ReNCl₄ (I4), point defect v(Re)[0], 24-atom supercell | rev-vdW-DF2 | net spin moment of the cell: 0.998 μB | largest spin moment on one atom: 0.348 μB
MoTe2 (P21/m) | PBE+D3(BJ) | lattice constant a: 6.331 Å | lattice constant b: 3.469 Å | lattice constant c: 13.31 Å; vs experiment: a = 6.339, b = 3.466, c = 13.844 Å (1T' monoclinic, X-ray diffraction, on the paper's own axes)
ScMg₄Na (F-43m), neutral Sc-on-Na antisite, 24-site supercell | GGA-PBE | density of states within about 0.4 eV of the Fermi level: 0.844 states/eV per atom
PbSiGe₂ (P4̄m2), point defect Oᵢ[0], 32-atom supercell | GGA-PBEsol | largest shift of a host atom: 0.625 Å
Li₂Sb₂Se₃S (P1), point defect Li(S)[0], relative to the pure elements, supercell of 32 atoms | GGA-PBEsol | formation energy: 1.1 eV
CdZn3O4 (P3m1), (11-20) surface, 4.9 Å film | GGA-PBEsol | calculated smallest direct gap: 1.323 eV; vs experiment: CdZn3O4 (alloy, P63mc): band gap = 2.46 eV (film, near-band-edge luminescence)
monoclinic CoSb₂(001) surface, thickness t = 11.5 Å | r²SCAN | work function: 4.5 eV
AlGaNP (R3m) | HSEsol | calculated band gap: 0.0 eV
MgF₂ (Imma), point defect Bi(Mg), sublattice concentration 1/8 | r²SCAN | calculated widest gap near the Fermi level: 4.048 eV | calculated gap between filled and empty levels: 1.583 eV; vs experiment: undoped MgF2 (P42/mnm): optical gap = 11.8 eV (single crystal)
SnSiO₄ (Pmn2₁) | HSE06@PBE | calculated band gap: 3.5 eV
MoTiTe₄ (P6̄m2) | rev-vdW-DF2 | lattice constant a: 3.638 Å | lattice constant c: 13.76 Å
Th₃Si₂(101) surface (P4/mbm), thickness t = 3.6 Å | GGA-PBEsol | work function: 3.2 eV
LiAsSe₂(110) surface (C2/m), thickness t = 5.4 Å | GGA-PBE | ionization energy: 5.1 eV
InYN₂ (Imm2), point defect Ti(Y) (site 3 of 4), sublattice concentration 1/8 | r2SCAN+D3(BJ)-ATM (remark: doubtful: it includes the strain energy of another functional's geometry) | substitution energy: 1.2 eV
PtIr(010) surface (Pmmn), thickness t = 9.6 Å | GGA-PBEsol | mean distance to the nearest neighbour: 2.655 Å | distance between the film's outermost nuclei: 7.703 Å | shortest distance between two atoms: 2.620 Å
cementite-type Pd₃P | LDA | calculated band gap: 0.0 eV; vs experiment: band gap = 0 eV (Fe3C type, oP16, a metal, no gap)
Al₂GaIn₂N₅ (Cm) | r2SCAN+rVV10 | hole mass (harmonic mean over directions): 0.935 m_e
Sn2Ge3S2Te3 (Cm), (010) surface, 8.3 Å film | GGA-PBEsol | ionization energy: 4.7 eV
MoWS₄ (P6̄m2), point defect v(Mo)[0], 24-atom supercell at +3% (0001) epitaxial strain | PBE+D3(BJ) | mean outward shift of the defect site's first shell of neighbours: 0.031 Å | largest shift of a host atom: 0.053 Å
Mo₃W(110) surface (Cmme), thickness t = 3.9 Å | GGA-PBE | mean distance to the nearest neighbour: 2.462 Å | distance between the film's outermost nuclei: 2.272 Å | shortest distance between two atoms: 2.333 Å
CdMg₅O₆ (C2/m) | PBE0 | calculated widest gap near the Fermi level: 5.324 eV | calculated gap between filled and empty levels: 5.324 eV
B2 LuAu (Pm-3m), (110) surface, 15.0 Å film | PET-MAD-S 1.6 (machine-learned potential) | surface energy: 1.3 J/m2
SnO₂(0001) surface (P3₂21), thickness t = 6.3 Å | HSE06@PBE | ionization energy: 9.1 eV; vs experiment: SnO2 (P42/mnm): ionisation energy = 8.6 eV
Heusler Pd₂LiGe (Fm3̄m), point defect Al(Ge), 25% Al-doped | rSCAN | density of states within about 0.4 eV of the Fermi level: 0.427 states/eV per atom
Y2LuScTa4O16 (C2) | MACE-MPA-0 (machine-learned potential) | formation energy: -3.4 eV/atom
Zn₂BeMg₂S₅ (R3m) | HSEsol | calculated widest gap near the Fermi level: 3.884 eV | calculated gap between filled and empty levels: 3.884 eV
BN (Fmm2), 2D slab, 2 monolayers | optB88-vdW | ionization energy: 6.0 eV
Li₃Cl₂Br (C2/m) | HSE06@PBE | calculated widest gap near the Fermi level: 6.647 eV | calculated gap between filled and empty levels: 6.647 eV
GaN, thin film exposing the (101̄0) face, approx. thickness 11 Å, Sc instead of the outermost Ga | vdW-DF-cx | ionization energy: 3.1 eV
Sn3GeO4 (P21), sheet, 2 layers | rev-vdW-DF2 | mean distance to the nearest neighbour: 2.058 Å | height between the outermost atoms: 8.828 Å | mean spacing of the layers: 5.972 Å
Au₂SrAs₂(100) surface (P4/nmm), thickness t = 9.0 Å | GGA-PBEsol | calculated band gap: 0.0 eV
alpha-Al₂O₃(0001) surface, thickness t = 6.6 Å | GGA-PBEsol (remark: doubtful: it includes the strain energy of another functional's geometry) | surface energy: 1.6 J/m2; vs experiment: Al2O3 (R-3c): mean surface energy = 1 J/m² (from equilibrium with liquid nickel, sessile drop)